Simulation summary

trigonal Li<sub>7</sub>Pt<sub>2</sub> (P-31m) | DFT-r2SCAN | V/N 15 Å³ per atom
Cr2Ir2CoNi (Pm) | PET-OMat-S (machine-learned potential) | V/N 12 Å³ per atom
monoclinic SnMnO<sub>4</sub> (P2<sub>1</sub>/c) | MACE-MPA-0 (machine-learned potential) | V/N 11 Å³ per atom
monoclinic Si<sub>2</sub>GeC<sub>3</sub> (Cm) | DFT-r2SCAN | V/N 11 Å³ per atom
monoclinic CuGaTeS (Cc), biaxially strained by +1% in the (001) plane | DFT-r2SCAN | V/N 23 Å³ per atom
orthorhombic RhAlCu<sub>2</sub> (Pmm2) | r2SCAN+SOC | V/N 13 Å³ per atom
Gd2S3-type Y<sub>2</sub>O<sub>3</sub> (Pnma), under uniaxial strain of -2% in the [010] direction | DFT-r2SCAN | V/N 13 Å³ per atom; vs lab value: unstrained Y2O3 (Ia-3): volume 14.91 Å³/atom (diffraction)
Pb3STeSe (C2/m), -2.4% biaxial strain in the (100) plane | r2SCANh | V/N 29 Å³ per atom
TiMo2TaSi4 (Pmm2), -2.4% biaxial strain in the (100) plane | SevenNet-0 (machine-learned potential) | V/N 15 Å³ per atom
tetragonal MoB, at p = 6 GPa | PET-MAD-S 1.6 (machine-learned potential) | V/N 10 Å³ per atom; vs lab value: MoB (I41/amd) at ambient pressure: volume 10.23 Å³/atom (diffraction)
rhombohedral Ba<sub>6</sub>Cu<sub>5</sub>O<sub>15</sub> (R32) | SevenNet-0 (machine-learned potential) | V/N 15 Å³ per atom
monoclinic KCuGaF<sub>6</sub> (C2) | DFT-r2SCAN | V/N 15 Å³ per atom; vs lab value: KCuGaF6 (P21/c): volume 13.52 Å³/atom (diffraction)
tetragonal RhCu<sub>4</sub>Ag<sub>4</sub> (I4/mmm) | DFT-r2SCAN | V/N 14 Å³ per atom
trigonal Ba<sub>3</sub>SrFe<sub>2</sub>Se<sub>9</sub> (P3m1) | HSE12s (remark: not the ground state) | V/N 30 Å³ per atom
tetragonal Mg<sub>2</sub>Ti<sub>2</sub>Ir<sub>2</sub>InAl (P-4m2), biaxially strained by +1% in the (001) plane | DFT-PBEsol | V/N 16 Å³ per atom
Hg3Sn2Se2Te3 (C2/m) | DFT (LDA) | V/N 26 Å³ per atom
monoclinic La<sub>2</sub>YAg<sub>3</sub>O<sub>6</sub> (C2/m) | SevenNet-l3i5 (machine-learned potential) | V/N 19 Å³ per atom
In2Te3 (I41md) | DFT-PBEsol | V/N 40 Å³ per atom; vs lab value: In2Te3 (F-43m): volume 35.18 Å³/atom (diffraction)
trigonal NiAg<sub>3</sub>InBi (P3m1) | DFT-r2SCAN | V/N 19 Å³ per atom
Mg3Hg2Se5 (I-4m2), +1.5% biaxial strain in the (001) plane | DFT-r2SCAN | V/N 28 Å³ per atom
orthorhombic CoAgInBi (Pmn2<sub>1</sub>), under uniaxial strain of -2.25% in the [100] direction | DFT (LDA) | V/N 19 Å³ per atom
tetragonal BaSrTi<sub>2</sub>O<sub>6</sub> (P4/mmm), biaxially strained by +0.8% in the (001) plane | PET-OMat-S (machine-learned potential) | V/N 13 Å³ per atom
rhombohedral TiSe<sub>2</sub> (R-3m) | rev-vdW-DF2 | V/N 22 Å³ per atom; vs lab value: TiSe2 (P-3m1): volume 21.60 Å³/atom (diffraction)
tetragonal CClN (I4mm), at p = 4 GPa | optB86b-vdW | V/N 18 Å³ per atom; vs lab value: CClN (Pmmn) at ambient pressure: volume 21.63 Å³/atom (diffraction)